ThCr2Si2-type BaRh2As2 [I4/mmm], (101) surface, 3.8 Å film by r2SCAN meta-GGA → electronic DOS in a window of about ±0.2 eV centered on the Fermi energy 1.080 states/eV per atom
hexagonal ZrCo6Ge6 [P6/mmm] by DFT (PBE) → calculated electronic band gap 0.0 eV
monoclinic ScInAlN3 [P2_1/m] by DFT (PBE) (remark: doubtful) → electron effective mass m* 0.64 mₑ
rhombohedral ordered GaTe0.5Se0.5 [R3m], nanosheet, 1-layer by r²SCAN+D4 → calculated minimum direct energy gap 1.724 eV [experiment: GaTe0.5Se0.5 (alloy, monoclinic, C2/m): band gap = 1.8 eV (nanostructure, photoluminescence)]
β-GaAlO3(100), 11.8 Å thick by DFT (PBE) → calculated minimum direct energy gap 2.957 eV [experiment: GaAlO3 (alloy, R-3c): band gap = 6.45 eV (film, XPS energy-loss onset)]
trigonal ordered Ta0.5Nb0.5WC2 [P3m1], antimony substituting for niobium (Sb_Nb), 1-in-4 replacement by AM05 → electronic DOS in a window of about ±0.4 eV centered on the Fermi energy 0.391 states/eV per atom
orthorhombic molybdenum digermanide(100) [Pnma], 12.6 Å thick by MACE-MPA-0 (machine-learned potential) → specific surface energy 1.5 J m-2
Al2PSb [Cm], (010) surface, 8.3 Å film by DFT-LDA → EA 4.3 eV
wurtzite magnesium oxide(11-20), 9.9 Å thick by rigid-ion Morse (force field) → specific surface energy 1.3 J m-2 [experiment: MgO (Fm-3m): mean surface energy = 1.04 J/m² (powder, heat of solution)]
tetragonal magnesium tantalate [P4_2/mnm] by DFT (PBEsol) → length of lattice vector a 4.728 Å, cell parameter along the c axis 9.181 Å [experiment: a = 4.713, c = 9.187 Å (trirutile)]
trigonal calcium nitride hydride(10-10) [P-3m1], 6.0 Å thick by vdW-DF-C09 → EA 0.7 eV
B32 LiCd(111), 7.8 Å thick by PET-MAD-S 1.6 (machine-learned potential) → specific surface energy 0.7 J m-2
monoclinic ordered RuGe0.5Si0.5 [P2_1] by r2SCAN meta-GGA → formation energy -0.4 eV atom⁻¹
tetragonal CdZn2Te3 [I-4m2] by r2SCAN meta-GGA → V/N 31 A^3/atom
orthorhombic Li2Ga [Cmcm] by r2SCAN meta-GGA → length of lattice vector a 4.505 Å, b lattice parameter 9.335 Å, cell parameter along the c axis 4.310 Å [experiment: a = 4.562, b = 9.542, c = 4.364 Å (X-ray diffraction, on the paper's own axes)]
monoclinic ZrSnSe4 [P2/m] by PBE+D3(BJ) → electronic DOS in a window of about ±0.2 eV centered on the Fermi energy 0.238 states/eV per atom
hexagonal HfZnGa [P-62m] by DFT-LDA → electronic DOS in a window of about ±0.4 eV centered on the Fermi energy 0.382 states/eV per atom
Al2SbAs [P-4m2] by HSEsol → calculated maximum gap around the Fermi energy 1.312 eV, calculated ε(lowest unoccupied) − ε(highest occupied) 1.312 eV
rhombohedral lanthanum aluminate(11-20) [R-3c], 5.4 Å thick by DFT (PBEsol) → EA 2.2 eV
tetragonal ordered Hf0.25Zr0.75O2 [I-42m], niobium substituting for zirconium (Nb_Zr) (site 1 of 2), 1-in-12 replacement by DFT (PBEsol) (remark: doubtful: differences from other cells or methods may come from unequal k-meshes, smearings or other settings) → maximum local spin moment 0.431 Bohr magnetons
YScAlN3 [P3m1], (11-20) surface, 8.0 Å film by DFT (PBE) (remark: doubtful: it includes the strain energy of another functional's geometry) → specific surface energy 2.2 J m-2
C [Fd-3m], (111) surface, 10.3 Å film, hydrogen-capped by DFT (PBE) → EA 0.8 eV
SiC [Cmc21], under +2% of biaxial strain in the (11-20) plane by DFT (PBEsol) → length of lattice vector a 3.068 Å, b lattice parameter 5.441 Å, cell parameter along the c axis 10.28 Å
Ga2InN3 [P3m1] by DFT (PBEsol) → length of lattice vector a 3.290 Å, cell parameter along the c axis 8.130 Å
monoclinic Ga3AlAsN3 [Pm] by DFT (PBEsol) → formation energy -0.5 eV atom⁻¹
orthorhombic IGZO [Imma], neutral oxygen monovacancy (V_O) (next to 2 Ga, 1 In and 1 Zn), simulation box of 28 atoms by r2SCAN meta-GGA → average outward movement of the atoms coordinating the defect site -0.073 Å, greatest distance moved by any host atom 0.730 Å
trigonal AuYSe2 [P3m1] by DFT (PBE) (remark: doubtful) → Hill-averaged shear modulus GH 9.82 GPa, Hill-averaged Young's modulus 26.67 GPa, elastic tensor component C11 61.38 GPa, elastic tensor component C12 46.47 GPa, elastic tensor component C13 24.69 GPa, elastic tensor component C33 24.86 GPa
TiO2-II [Pbcn] by r2SCAN meta-GGA → calculated electronic band gap 3.0 eV [experiment: TiO2 (Pbcn): band gap = 3.18 eV (powder, nanostructure, valence-loss EELS and UV-VIS diffuse reflectance)]
TaCo2Al [P4/mmm], (110) surface, 5.9 Å film by DFT (PBEsol) → work function φ 4.5 eV
CsCl-type YCu, lanthanum substituting for yttrium (La_Y), 12.5% La substitution by DFT (PBEsol) → electronic DOS in a window of about ±0.4 eV centered on the Fermi energy 0.747 states/eV per atom
orthorhombic PtMoO4 [Cmmm] by DFT (PBEsol) → electronic DOS in a window of about ±0.4 eV centered on the Fermi energy 0.385 states/eV per atom
AgAl [R-3m], (10-10) surface, 6.7 Å film by DFT (PBEsol) → work function φ 4.3 eV